Simulation summary

Q: What does r2SCAN+D3(BJ) give for P4SO6 (P21/c) (at 2 GPa)?
A: The mean atomic volume is 14 Å³ per atom.

Task: estimate the r2SCAN result for Ti2TaSn (#131) (-2% equibiaxial strain in (001)).
Answer: (001) out-of-plane strain 1.431 %

Q: What does evGW@r2SCAN give for CsCl3 (#166)?
A: The calculated direct gap E_g,dir is 7.478 eV.

Task: estimate the AM05 result for Ni2Cu4In7Sn (#6).
Answer: density of electronic states g(E) within roughly 0.4 eV on either side of the Fermi level 0.436 states/eV per atom

Task: estimate the PBEsol result for Ba3SrV2O8 (#38).
Answer: mean atomic volume 14 Å³ per atom

Q: What does PET-OMat-S (machine-learned potential) give for Co2FePd (#129)?
A: The E_form is 0.0 eV per atom.

Q: What does LDA give for Fe2CoPd (P-6m2) (on the lattice of Fe2CoNi)?
A: The total magnetic moment per atom is 0.5 μ_B/atom.

Q: What does TM give for RuNi8 (#139) (remark: doubtful: it includes the strain energy of another functional's geometry)?
A: The E_form is 0.1 eV per atom.

Task: estimate the r2SCAN result for Cs2PtC6N6 (P-31m) (remark: doubtful).
Answer: average electron effective mass 5.49 m0

Task: estimate the rMS-RPBEl result for TaNb9 (P4/mmm) (+1% biaxial strain in the (001) plane) (remark: doubtful: the k-mesh, or the interpolation on it, may be too coarse).
Answer: density of electronic states g(E) within roughly 0.2 eV on either side of the Fermi level 1.609 states/eV per atom

Task: estimate the HSE06+D3(BJ) result for C4H5N3O5 (#2) (remark: doubtful: it includes the strain energy of another functional's geometry).
Answer: E_form -0.5 eV per atom

Q: What does LDA (VWN) give for hexagonal close-packed Ni (under biaxial strain of -3% in the (10-10) plane, other dimensions fixed)?
A: The calculated E_g is 0.0 eV.
Experimentally, unstrained Ni (Fm-3m) has a band gap of 0 eV (a metal, no gap).

Q: What does MN15-L give for MoF6 (#229) (pressurized to 6 GPa) (remark: doubtful)?
A: The average electron effective mass is 4.08 m0.

Task: estimate the r2SCAN result for PbSn4S5 (#166).
Answer: mean atomic volume 25 Å³ per atom

Q: What does rev-vdW-DF2 give for TiMo2S6 (#8) (+1% equibiaxial strain in (100))?
A: The calculated E_g is 0.0 eV.

Q: What does PET-OMAD-S (machine-learned potential) give for AlGaO3 (C2/c) (+0.8% biaxial strain in the (001) plane)?
A: The mean atomic volume is 10 Å³ per atom.

Q: What does r2SCAN give for NpNi2Si2 (#139) (under biaxial strain of +2.25% in the (110) plane, other dimensions fixed) (remark: doubtful)?
A: The energy difference ΔE with respect to the unstrained lattice is 2.777 meV atom⁻¹ and the average in-plane stress (tensile positive) is 5.858 GPa.

Q: What does r2SCAN give for wurtzite ZnO (#186) (under biaxial strain of +2.4% in the (10-10) plane, other dimensions fixed)?
A: The average electron effective mass is 0.18 m0.
Experiment gives unstrained ZnO (P63mc) an electron mass of 0.24 mₑ.

Q: What does PBEsol give for YNbO4 (#115)?
A: The E_form is -3.1 eV per atom.

Task: estimate the r2SCAN result for LaCe2In2 (#44) ([100] axis strained uniaxially by -1.6%).
Answer: total magnetic moment per atom 0.4 μ_B/atom

Q: What does rigid-ion Morse (force field) give for ordered Ba0.5Sr0.5O (#123)?
A: The shear modulus (VRH average) is 33.67 GPa, the polycrystalline Young's modulus (Hill) is 85.86 GPa, the c11 is 106.1 GPa, the c12 is 63.16 GPa, the c13 is 21.49 GPa and the c33 is 147.9 GPa.

Q: What does HSEsol give for CrMnSb2O8 (Cmmm) (+2.25% shear strain between [010] and [100])?
A: The largest local magnetic moment (spin contribution) is 3.763 μB.

Q: What does PET-MAD-S 1.6 (machine-learned potential) give for Ta2SiC (#194)?
A: The shear modulus (VRH average) is 93.41 GPa, the polycrystalline Young's modulus (Hill) is 242.6 GPa, the c11 is 277.9 GPa, the c12 is 145.9 GPa, the c13 is 164.6 GPa and the c33 is 304.8 GPa.

Task: estimate the LAK result for Mn2CoSn (#216) (pressurized to 15 GPa).
Answer: density of electronic states g(E) within roughly 0.2 eV on either side of the Fermi level 0.480 states/eV per atom, ⟨v_F⟩ 4.270 10⁵ m/s, DOS spin polarization near E_F -38.83 % and largest local magnetic moment (spin contribution) 3.731 μB

Q: What does r2SCAN give for NiAgB2Cl8 (#164)?
A: The density ρ is 2.968 g/cc, the average nearest-neighbor distance ⟨d_NN⟩ is 1.988 angstrom, the cell parameter a is 6.410 angstrom, the c is 7.419 angstrom and the mean first-shell distance at the Cl site is 1.866 angstrom.

Q: What does PBEsol give for ZnGe2O5 (#2)?
A: The average electron effective mass is 0.25 m0.

Q: What does PBEsol give for Mn5Al6 (#71)?
A: The total magnetic moment per atom is 1.0 μ_B/atom.

Q: What does PBEsol give for Cu2ZnSnS3Se (Cc)?
A: The mean atomic volume is 20 Å³ per atom.

Q: What does PBEsol give for ZnGeSb (#164)?
A: The density of electronic states g(E) within roughly 0.2 eV on either side of the Fermi level is 0.211 states/eV per atom.

Task: estimate the WC result for CuAu-ordered CuAlS2.
Answer: mean atomic volume 18 Å³ per atom
Measurements on CuAlS2 (I-42d) find a volume of 18.38 Å³/atom (diffraction).

Q: What does PET-OMat-S (machine-learned potential) give for LaSc5SiSe3S2 (#8)?
A: The bulk modulus is 78 GPa.

Task: estimate the HSE06 result for CsRbPdSi2 (P3m1).
Answer: calculated E_g 1.0 eV